Computed values

* Ga2InBAs4 (Pm): DFT-r2SCAN (remark: doubtful: the gap is so narrow that the bands may be crossed or inverted) calculated bandgap energy 0.03 eV
* Nb2CN (Pmmm): DFT-PBE mean density of states in a window of roughly ±0.4 eV centred on E_F 0.426 states/eV per atom
* NbAu2 (P6/mmm), 3 GPa: DFT-PBEsol second-order elastic constant C33 462.9 GPa, second-order elastic constant C44 51.64 GPa, VRH Poisson's ratio 0.335, longitudinal wave velocity of the polycrystalline aggregate 4.534 km s⁻¹, S-wave velocity of the polycrystalline material 2.260 km s⁻¹, Debye temperature derived from elastic moduli 296.1 K
* Pb7S4Se3 (R3m): AM05 energy per atom referenced to the R-3m-ordered phase with 29% unlike pairs 0.010 meV/atom
* SnCO4 (P4/nbm): DFT (LDA) (remark: doubtful) mean density of states in a window of roughly ±0.4 eV centred on E_F 0.169 states/eV per atom
* AlB3N4 (Pm): GW (G0W0 from PBEsol) calculated E_g^dir 4.812 eV
* ordered Ge0.25Si0.75O2 (P321), P321-ordered, unlike-pair fraction 12%: HSE06@PBE calculated bandgap energy 5.82 eV
* HfZrCl4F4 (P2): GLLB-SC (remark: doubtful) average electron effective mass 2.74 m_0
* SnSi2 (I4/mmm): AM05 calculated bandgap energy 0.00 eV
* Nb2Zr3N5 (R-3m): DFT-PBE volume 11.6 Å^3/atom
* Pt5TlSi (P4/mmm), under biaxial strain of +1.5% in the (001) plane: DFT-PBEsol calculated bandgap energy 0.00 eV
* In2HfTaSi2 (P-3m1): DFT-PBEsol mean density of states in a window of roughly ±0.2 eV centred on E_F 0.489 states/eV per atom
* cubic indium germanate: DFT-PBEsol min. optical phonon freq. at Γ (imag. as negative) 57.27 cm⁻¹, relative permittivity ε_r (electronic contribution, averaged over directions) 4.771, isotropically averaged refractive index n(λ → ∞) 2.184, extraordinary minus ordinary refractive index 0.000
* TiNbAl6 (P4/mmm): revTPSS mean density of states in a window of roughly ±0.2 eV centred on E_F 0.294 states/eV per atom
* LaOH (Fddd), 9 GPa: PET-MAD-S 1.6 (machine-learned potential) volume 15.8 Å^3/atom
* CdPbO2 (P2_1/m): DFT-HSE06 calculated bandgap energy 1.87 eV
* Ru2GeSi (P21), -1.5% uniaxial strain along [010]: DFT-PBE distance from Ru to its farthest first-shell neighbor 2.981 Å, average transverse strain 0.562 %
* Cs2PbGeCl6 (P4/mmm): PET-OMat-S (machine-learned potential) second-order elastic constant C44 6.78 GPa
* Cd2ZnS3 (I-4m2), under biaxial strain of +1.5% in the (001) plane: PET-OMat-S (machine-learned potential) E_strain 1.944 meV/atom, direction-averaged in-plane stress σ_ip (positive for tension) 0.836 GPa
* MoP (P-6m2), -1.6% biaxial strain in the (0001) plane: DFT-PBE unit cell dimension a 3.189 Å, unit-cell parameter c 3.227 Å, volumetric mass density 7.414 g/cm^3, ⟨d_NN⟩ 2.448 Å, shortest P nearest-neighbour distance 2.448 Å, distance from P to its farthest first-shell neighbor 2.448 Å [experiment: unstrained MoP (WC type, P-6m2): a = 3.23, c = 3.2 Å; unstrained MoP (hexagonal, P-6m2): density = 7.34 g/cm³ (298 K)]
* ordered Zr0.5Ti0.5Si2 (F222), uniaxial strain ε = -0.8% along [010]: PET-OMat-S (machine-learned potential) volume 15.4 Å^3/atom
* Sb2Te3, sheet: DFT-PBE ionization potential (IP) 5.01 eV
* ordered Sn0.5Ge0.5Si2N4 (Pm): PET-MAD-S 1.6 (machine-learned potential) Debye temperature derived from elastic moduli 629.8 K
* Pb2SeTe (P4mm), -1% uniaxial strain along [001]: DFT-r2SCAN calculated E_g^dir 0.585 eV [experiment: unstrained PbSe0.5Te0.5 (alloy, Fm-3m): band gap = 0.3 eV (300 K, optical gap)]